Computed values

- NdTbGaAlO6 (P-1): r²SCAN static k value 18.6
- SmAlO3 perovskite: HSE06 static k value 18.7 [observed: static permittivity = 20 (perovskite, ceramic, at microwave frequency)]
- NiTi11O24 (Immm): r²SCAN+U static k value 121.3
- GaNbO4 (C2/m): HSE06 static k value 15.0
- pyrochlore Lu2Ge2O7: HSE06 static k value 18.3
- Sc2ZrO5 (C2/c): r²SCAN static k value 21.8
- LuWN3 (C2/c): r²SCAN static k value 19.4
- Ca2ErTaO6 (Pc): HSE06 static k value 22.4 [observed: Ca(Er0.5Ta0.5)O3 (alloy, perovskite, P21/c): static permittivity = 26 (ceramic, microwave frequency)]
- HfZrO4 (P21/c): r²SCAN static k value 22.3 [observed: Hf0.5Zr0.5O2 (alloy, mixed orthorhombic/tetragonal): static permittivity = 36 (298 K, 10 nm ALD film, oxygen-rich (10 s ozone dose), 1 kHz, zero bias, small-signal capacitance)]
- Ba3(AsO4)2 (R-3m): r²SCAN static k value 18.5
- Sc2HfO5 (Cmcm): HSE06 static k value 12.3
- ThHf2O6 (Pbcn): HSE06 static k value 19.4
- ScHfTaO6 (Pbcn): HSE06 static k value 21.3
- Sr2La2O5 (R-3m): r²SCAN static k value 22.8
- Ba2ThZrO6 (P21/c): r²SCAN static k value 30.7
- CaZr2O5 (Cmcm): r²SCAN static k value 12.6
- 2H-WS2 (P63/mmc): r²SCAN+rVV10 static k value 10.7
- Sr3LaTa3O11(O2) (P1): r²SCAN static k value 37.6
- Ba3PaTa5O18 (P321): r²SCAN static k value 16.3
- Lu2ZrO5 (Cmcm): r²SCAN static k value 11.8
- LuMgAlO4 (Pnma): HSE06 static k value 16.4
- ScGa2AlO6 (Pna21): PBE0 static k value 13.2
- YAlO3 (Pbcm): r²SCANh static k value 24.9 [observed: YAlO3 (phase not stated): static permittivity = 16 (77 K, at 10 GHz)]
- AcNbO4 (I41/a): r²SCAN static k value 14.4
- orthorhombic LaInO3: r²SCAN static k value 24.6 [observed: static permittivity = 39 (perovskite)]
- CaLaNiTaO6 (Pc): r²SCAN+U, with HSE06's ε∞ static k value 22.3
- NdY2Ta3O12 (C2/c): r²SCAN static k value 19.2
- LaTaO4 (P21): r²SCAN static k value 49.5 [observed: LaTaO4 (monoclinic P21/c): static permittivity = 21.2 (ceramic, 300 K, infrared reflectivity fit)]
- CaNdNiTaO6 (Pc): r²SCAN+U, with HSE06's ε∞ static k value 19.4
- NiTa2O6 (P42/mnm): r²SCAN+U, with HSE06's ε∞ static k value 29.6 [observed: static permittivity = 25 (ceramic, at microwave frequencies)]
- NdLuO3 (Pnma): r²SCAN static k value 27.0
- alpha-Al2O3 (R-3c): r²SCAN static k value 9.9 [observed: static permittivity = 9 (corundum, 298 K, at 60 Hz)]